First-principles data

AM05 predicts that a neutral Ag vacancy (V$_{\mathrm{Ag}}$) in intermetallic Ru$_{6}$IrAg (P4/mmm) (relative to the pure elements, supercell of 32 atoms) (remark: doubtful: it includes the strain energy of another functional's geometry) has a ΔE$_{f}$ of 1.93 eV.
LDA gives Sn substituting for Al (13-fold site) in Zr5Al4 (P63/mcm) (1 in 16) a density of electronic states g(E) within roughly 0.4 eV on either side of the Fermi level of 0.908 states/eV per atom.
r2SCAN gives a (10$\bar{1}$0)-oriented film of intermetallic TaAu$_{5}$ (approximately 13 Å in thickness, {11-20}-oriented with respect to the parent hexagonal axes) a work function φ of 5.20 eV.
r2SCAN predicts that UOSe (P4/nmm) has a largest single-site spin moment (m$_{max}$) of 2.071 μ_B. When it is measured, the ordered moment is 2.21 μB (for U, 4.2 K).
HSE06 predicts that the ordered Hf$_{0.8}$Zr$_{0.2}$C (1 1 0) surface (I4/m) (d$_{slab}$ = 10.3 Å) (remark: doubtful: it includes the strain energy of another functional's geometry) has a surface energy per unit area of 2.84 J/m2.
TM gives a neutral Pd-on-Pt antisite defect (Pd$_{\mathrm{Pt}}$) in intermetallic Sc$_{2}$PtPd (Fm$\bar{3}$m) (32-atom supercell) a density of electronic states g(E) within roughly 0.4 eV on either side of the Fermi level of 0.665 states/eV per atom.
r2SCAN predicts that a (10$\bar{1}$1)-oriented film of intermetallic IrRh$_{2}$In$_{4}$ (thickness t ≈ 8 Å (ordered-cell indices), Ga substitution at the outermost In sites) has a density of electronic states g(E) within roughly 0.2 eV on either side of the Fermi level of 0.488 states/eV per atom.
HSE06 predicts that a neutral Pt-on-Se antisite defect (Pt$_{\mathrm{Se}}$) (site 3 of 4) in a sheet of Hf$_{2}$PtSe$_{4}$Te$_{2}$ (27-atom supercell) has an electron affinity χ of 4.73 eV.
PBEsol predicts that a neutral Au-on-Zr antisite defect (Au$_{\mathrm{Zr}}$) (11-fold site) in intermetallic Zr$_{6}$AuBi$_{2}$ (P31m) (27-atom supercell) has a density of electronic states g(E) within roughly 0.4 eV on either side of the Fermi level of 0.810 states/eV per atom.
r2SCAN gives the (10-10) surface of Rh2NiZn3 (P-3m1) (10.8 Å film) a work function φ of 4.60 eV.
r²SCAN+D3(BJ)-ATM predicts that the CuAl$_{2}$Se$_{3}$I (0 1 0) surface (Cm) (d$_{slab}$ = 9.7 Å) has an electron affinity χ of 4.13 eV.
HSE06+D3(BJ) gives S8 Ta2 V1 W1 (Pmm2, no. 25) (remark: doubtful) a spin polarization near the Fermi level of -13.13 %.
PBEsol predicts that a neutral Ru vacancy (V$_{\mathrm{Ru}}$) in magnesium ruthenium arsenide (MgRuAs) (P4/nmm) (relative to the pure elements, supercell of 24 atoms) has a ΔE$_{f}$ of 0.52 eV.
PBEsol gives Ag$_{2}$Al$_{2}$SO$_{3}$ (C2) a B$_{0}$ of 92 GPa.
r2SCAN gives a neutral Pt vacancy (Vac$_{\mathrm{Pt}}$) in intermetallic V$_{6}$PtNi (Pm$\bar{3}$) (32-atom supercell) a density of electronic states g(E) within roughly 0.4 eV on either side of the Fermi level of 1.204 states/eV per atom.
r2SCAN gives a neutral As-on-Si antisite defect (As$_{\mathrm{Si}}$) in Ti$_{2}$SiAs$_{3}$ (P$\bar{4}$m2) (relative to the pure elements, supercell of 48 atoms) a ΔE$_{f}$ of 0.30 eV.